First-principles data

r2SCAN meta-GGA gives calcium rhodium silicide (Ca2RhSi3) (P6/mmm, hexagonal) an E_f of -0.68 eV/atom. r2SCAN meta-GGA gives KCdPO4 (P63) an E_f of -2.18 eV/atom. r2SCAN meta-GGA predicts that barium tantalum oxide (BaTaO3) (Pm-3m, cubic) has an E_f of -3.14 eV/atom. rev-vdW-DF2 gives potassium thallium copper chloride (KTlCuCl3) (Cmcm, orthorhombic) an E_f of -1.26 eV/atom. r2SCAN+rVV10 predicts that AlSnTaO6 (P42nm) has an E_f of -2.79 eV/atom. r2SCAN meta-GGA predicts that Ba6SrO2(O2)5 (Cm, monoclinic) has an E_f of -2.23 eV/atom. r2SCAN meta-GGA gives gold phosphide (Au3P2) (R-3m, rhombohedral) an E_f of -0.13 eV/atom. r2SCAN meta-GGA predicts that intermetallic Mg3PtAu2In3 (P-62m, hexagonal) has an E_f of -0.52 eV/atom. r2SCAN meta-GGA gives ordered Mg0.5Zn0.5O (R-3m, rhombohedral) an E_f of -2.27 eV/atom. r2SCAN+rVV10 predicts that LiTiTe2 (P-3m1) has an E_f of -0.98 eV/atom. r2SCAN meta-GGA predicts that iron cobalt silicide (Fe4CoSi5) (R-3m, rhombohedral) has an E_f of -0.27 eV/atom. r2SCAN+rVV10 predicts that L12 scandium trialuminide has an E_f of -0.48 eV/atom. When it is measured, the formation enthalpy is -174 kJ/mol (L12 ordered cubic, 300 K). r2SCAN meta-GGA gives lead protactinium fluoride (PbPaF7) (P21/m, monoclinic) an E_f of -3.57 eV/atom. r2SCAN meta-GGA predicts that LiAs (lithium monoarsenide) (P21/c, monoclinic) has an E_f of -0.57 eV/atom. r2SCAN meta-GGA predicts that calcium copper silicide (CaCuSi) (P63/mmc, hexagonal) has an E_f of -0.42 eV/atom. r2SCAN meta-GGA gives cesium actinium molybdenum oxide (CsAcMo2O8) (I-4, tetragonal) an E_f of -2.61 eV/atom. r2SCAN+U gives strontium copper iron oxide (Sr2CuFeO6) (Fm-3m, cubic) an E_f of -1.92 eV/atom. r2SCAN meta-GGA gives perovskite sodium antimonate an E_f of -1.74 eV/atom. r2SCAN meta-GGA predicts that lithium palladium hydride (Li3Pd2H3) (I4/mmm, tetragonal) has an E_f of -0.43 eV/atom. r2SCAN+rVV10 predicts that intermetallic LiBaPt2Al2 (P-3m1, trigonal) has an E_f of -0.88 eV/atom. DFT (PBE) gives intermetallic CaNb4 (P4/nmm, tetragonal) (non-spin-polarized) an E_f of 0.17 eV/atom. r2SCAN meta-GGA gives intermetallic ErTaOs2 (P4/mmm, tetragonal) an E_f of -0.43 eV/atom. r2SCAN meta-GGA predicts that LaScO3 (R3c) has an E_f of -3.81 eV/atom. r2SCAN meta-GGA predicts that dysprosium iron nickel silicide (DyFeNiSi2) (I-4m2, tetragonal) (non-spin-polarized) has an E_f of -0.70 eV/atom. r2SCAN meta-GGA predicts that YScO3 (Pnma) has an E_f of -3.85 eV/atom. r2SCAN meta-GGA gives intermetallic Mg2CuIn (P4/mmm, tetragonal) an E_f of -0.09 eV/atom. r2SCAN meta-GGA gives Sc2Cu4Si4H (P4mm, tetragonal) (non-spin-polarized) an E_f of -0.34 eV/atom. r2SCAN meta-GGA predicts that PdP2 (palladium diphosphide) (Pa-3, cubic) has an E_f of -0.44 eV/atom. r2SCAN meta-GGA predicts that CaZnOSe (P63mc, hexagonal) has an E_f of -2.01 eV/atom. r2SCAN+rVV10 predicts that indium tin chloride (In3SnCl5) (Pc, monoclinic) has an E_f of -1.03 eV/atom. r2SCAN meta-GGA predicts that Ni4GeP (P21/m, monoclinic) has an E_f of -0.36 eV/atom. r2SCAN meta-GGA gives CaTe (P63/mmc) an E_f of -1.89 eV/atom. Experimentally, CaTe (B1, Fm-3m) has a formation enthalpy of -263.6 kJ/mol (298.15 K).